Compound & Symmetry & Case & measured & Method & Remark & Result \\
\hline
ordered Cs$_{0.6}$K$_{0.4}$Cl(110) surface & P4/mmm & 8.6 Å thick layer & - & GGA-PBE & - & γ$_{surf}$ 0.1 J m-2 \\
KSbO$_3$ & R$\bar{3}$ & - & a = 5.361, c = 18.211 Å (diffraction) & r²SCAN & - & ρ 4.506 g/cm3; mean distance to the closest neighbouring atom 2.118 Å; unit cell dimension a 5.397 Å; cell length c 18.31 Å; mean bond length at the K site for 6-fold coordination 2.734 Å \\
AlCu(100) surface & C2/m & 12.9 Å thick layer & bulk AlCu (body-centered orthorhombic): band gap = 0 eV (metallic, no gap) & LDA & - & calculated bandgap 0.0 eV \\
TaSiC$_2$ & P6$_3$mc & neutral Si$_{\mathrm{C}}$ center (4-fold site), 32-atom supercell, referenced to the pure elements & - & PET-OMAD-S (machine-learned potential) & - & energy of formation 2.7 eV \\
Heusler ZrCu$_2$Al(110) surface & - & 8.7 Å thick layer & - & GGA-PBE & doubtful: it includes the strain energy of another functional's geometry & γ$_{surf}$ 1.7 J m-2 \\
ordered CdIn$_{1.5}$Ga$_{0.5}$S$_4$ & C2 & - & - & LDA & doubtful: it includes the strain energy of another functional's geometry & mixing energy relative to CdIn$_2$S$_4$ and CdGa$_2$S$_4$ in the Ama2 structure 1.931 meV/atom \\
rhombohedral InSe & - & two-dimensional crystal, 3 monolayers & - & PBE+D3(BJ) & - & mean distance to the closest neighbouring atom 2.661 Å; thickness t measured between outermost atomic centres 21.98 Å; average spacing between adjacent layers 8.304 Å \\
Sb & - & thin film exposing the (0001) face, roughly 15 angstroms thick & - & GGA-PBEsol & - & E$_{vac}$ − E$_F$ 4.3 eV \\